Simulation summary

Formula	Symmetry	Case	Theory	Remark	Result	observed
CrB-type YSi	-	+3% biaxial strain in the (100) plane, other dimensions held	r2SCAN meta-GGA	without LO-TO splitting	ω_max(Γ) 287 1/cm	-
monoclinic Mg₂Cd₄S₃Se₃	Cm, no. 8	-	DFT (PBEsol)	-	ΔEf -0.78 eV per atom	-
InAlAsSb	Pmm2	-3.6% biaxial strain in the (100) plane, other dimensions held	r2SCAN0	-	calculated minimum direct band gap 2.022 eV	-
GaN	-	-	GFN1-xTB (tight binding)	-	volume per atom 13.0 A^3/atom	volume = 11.52 Å³/atom (diffraction)
VS	Pnma	-	rev-vdW-DF2	-	mean density of states in a window of roughly ±0.4 eV centred on EF 0.880 states/eV per atom	-
tetragonal TaNb₃Se₂	P4mm, no. 99	-	vdW-DF-cx	-	volume per atom 18.4 A^3/atom	-
trigonal Ti₄CuAl₃	P3m1, no. 156	-	EAM (force field)	-	elastic constant C44 18.37 GPa; Poisson's ratio (Voigt–Reuss–Hill average) 0.356; polycrystalline longitudinal sound velocity 5.268 km/s; transverse sound velocity vt of the polycrystalline aggregate 2.493 km/s; θD from the mean sound velocity 325.4 K	-
CrIr5	P-62m	-	TM	-	volume per atom 13.6 A^3/atom	-
Au4In7Sb	P-43m	-	PET-OMAD-S (machine-learned potential)	-	ΔEf -0.22 eV per atom	-
CsLiTeCl6	P312	-	PET-MAD-S 1.6 (machine-learned potential)	-	arithmetic mean of the Voigt and Reuss shear moduli 8.17 GPa; isotropic Young's modulus in the Voigt–Reuss–Hill (VRH) scheme 20.83 GPa; elastic constant C11 25.58 GPa; elastic constant C12 9.82 GPa; elastic constant C13 10.37 GPa; elastic constant C33 26.45 GPa	-
trigonal TiSi₃C₄	P3m1, no. 156	+0.8% uniaxial strain along [0001]	HSE06 hybrid DFT	-	calculated minimum direct band gap 2.126 eV	-
cubic ScCo₄Au	F-43m, no. 216	-	r2SCAN meta-GGA	-	volume per atom 13.3 A^3/atom	-